DFT results

rhombohedral LaCaPTe (No. 160) by r²SCAN => volume per atom 30.2 Å³ per atom
tetragonal NiRu₃Si₂ (No. 115) by SCAN+rVV10 => volume per atom 13.8 Å³ per atom
monoclinic ordered GaTe₀.₂₅Se₀.₂₅S₀.₅ (No. 8), +1% (100) biaxial strain by r2SCAN+D3(BJ) => volume per atom 25.3 Å³ per atom
tetragonal SnPb₄Te₅ (No. 139) by PBEsol => volume per atom 33.0 Å³ per atom
LaPtSiN (P4/nmm) by HSE06 => volume per atom 16.5 Å³ per atom
tetragonal ZrOS by PET-OMAD-S (machine-learned potential) => volume per atom 13.4 Å³ per atom; vs observed: ZrOS (P213): volume = 15.40 Å³/atom (diffraction)
rhombohedral CrVO₂ (No. 166) by PBEsol (remark: not the ground state) => volume per atom 10.1 Å³ per atom
orthorhombic CoLaO₃ (No. 74) by HSE06 => volume per atom 10.9 Å³ per atom; vs observed: CoLaO3 (Pm-3m): volume = 11.15 Å³/atom (diffraction)